Calculations on MnCu3 in Pm-3m with r²SCAN yield a shear elastic modulus of 53 GPa and an E of 142 GPa.
With HSE06, we obtain for tetragonal BaCu2S2 a calculated bandgap of 1.45 eV. As measured, BaCu2S2 (α, Pnma) has a band gap of 2.3 eV.
With r2SCAN+rVV10, we obtain for TlCuHfTe3 in Pnma, orthorhombic a highest principal lattice thermal conductivity (LTC) at room temperature from an r2SCAN phonon BTE calculation of 0.81 W/(m K).
Calculations on LiInGe3 in I-4, tetragonal with r2SCAN, with independent particles yield a 365 nm k value of the film of 3.01 and a refractive index n of the film at 365 nm of 3.69.
With r²SCAN, we obtain for InWO4 in Pnma, orthorhombic a total magnetic moment per atom of 0.00 Bohr magnetons per atom.
Calculations on MoRe3Os4 in P-6m2 with time-dependent r2SCAN yield an energy of the dominant peak in the electron energy-loss spectrum from time-dependent DFT of 29.3 eV.
With Boltzmann equation in PET-MAD, on a structure that the potential relaxed and DFT didn't, we obtain for Tl6TeO12 in R-3, rhombohedral (temperature: 300) a mode-averaged relative phonon linewidth ⟨Γ/ω⟩ (MLFF + BTE, 300 K) of 3.60 %, a relative weight of the Wigner coherence term in κ_lat at room temperature (BTE with an ML interatomic potential) of 15.00 %, a fractional four-phonon scattering rate Γ_4/Γ_tot of heat-carrying phonons at room temperature from the Boltzmann transport equation (BTE) using an ML interatomic potential of 10.0 % and a phonon mean free path at 50% cumulative lattice thermal conductivity at room temperature (BTE, machine-learning potential) of 46.3 nm.
Calculations on Fe2Ge3 in P-4c2, tetragonal with r²SCAN yield a density of 7.82 g/cm3, an energy above the convex hull of competing phases of 144 meV atom⁻¹ and a cohesive energy (E_coh) of 4.09 eV atom⁻¹.
Calculations on InBi9Sb2 in P-3m1 with r2SCAN+rVV10 yield a total magnetic moment per atom of 0.00 Bohr magnetons per atom.
Calculations on PtGe2O5 in Pnma, orthorhombic with HSE06 yield a calculated minimum direct band gap of 2.72 eV and a density of 5.13 g/cm3.
With the Boltzmann equation for a metal (r2SCAN, scaled by Ziman's formula, with PBEsol's spin-orbit correction), we obtain for YSnSi in Cmcm, orthorhombic (spin-orbit: if heavy) an electrical resistivity due to phonon scattering at 77 K in the Ziman approximation, using r2SCAN with any correction for spin-orbit interaction of 3.13 micro-ohm cm.
With r²SCAN, we obtain for a (2-1-13)-oriented AgBiTi2O6 surface in R3, rhombohedral a surface energy γ of 0.92 J m⁻².
With r²SCAN, we obtain for a (101)-oriented chalcopyrite GaAlAs2 surface a surface energy γ of 1.05 J m⁻².
Calculations on PbZrO3 in R3c with r2SCAN with the gap of HSE06, with independent particles yield a 193 nm k value of the film of 1.72 and a refractive index n of the film at 193 nm of 3.08.
With r²SCAN, we obtain for YSi3O in P-3m1 a calculated bandgap of 0.74 eV.
With Boltzmann equation in r2SCAN+rVV10, we obtain for AgZn2AlTe4 in I-42m, tetragonal a wave-like tunneling fraction of the lattice thermal conductivity at room temperature from the Boltzmann transport equation with r2SCAN of 1.99 %, a r2SCAN Boltzmann-transport lattice thermal conductivity anisotropy (highest/lowest direction) at room temperature of 1.15, a smallest eigenvalue of the κ_L tensor at room temperature (r2SCAN-BTE) of 4.08 W/(m K), a r2SCAN BTE mode-averaged phonon linewidth normalized by frequency at room temperature of 1.36 % and a r2SCAN BTE lattice thermal conductivity at room temperature, averaged over x, y and z of 4.47 W/(m K).
With Boltzmann equation in r2SCAN, we obtain for Ca2LuInTe4 in Cmmm (temperature: 300) a r2SCAN BTE lattice thermal conductivity at room temperature, averaged over x, y and z of 2.46 W/(m K), a smallest eigenvalue of the κ_L tensor at room temperature (r2SCAN-BTE) of 2.28 W/(m K), a r2SCAN Boltzmann-transport lattice thermal conductivity anisotropy (highest/lowest direction) at room temperature of 1.20, a r2SCAN average phonon linewidth-to-frequency ratio at room temperature of 2.2 % and a wave-like tunneling fraction of the lattice thermal conductivity at room temperature from the Boltzmann transport equation with r2SCAN of 5.12 %.
With r2SCAN+rVV10, we obtain for MgP4Te in P21 a calculated bandgap of 0.25 eV.
Calculations on LiIn4P3TeS in R3m, rhombohedral with r2SCAN+rVV10 yield a volume of 26.1 Å^3/atom.
Calculations on Lu2TiO5 in Cmcm, orthorhombic with r²SCAN yield a formation energy from the elements of -3.62 eV atom⁻¹.
With HSE06, we obtain for wurtzite boron nitride a calculated minimum direct band gap of 10.01 eV, a density of 3.53 g/cm3 and an energy above the convex hull of competing phases of 59 meV atom⁻¹. When it is measured, the density is 3.49 g/cm³ (wurtzite, calculated from X-ray data). When BN (hexagonal (layered), P63/mmc) is measured, the smallest direct gap is 6.42 eV (film, 300 K, photocurrent excitation spectroscopy).
Calculations on Cs4VSe4 in I41/acd, tetragonal with r²SCAN yield a formation energy from the elements of -1.30 eV atom⁻¹.
Calculations on CaIn2N2 in R-3m, rhombohedral with r²SCAN yield a density of 6.07 g/cm3 and a cohesive energy (E_coh) of 3.86 eV atom⁻¹.
Calculations on famatinite-type InGa3N4 with r²SCAN yield a volume of 12.3 Å^3/atom.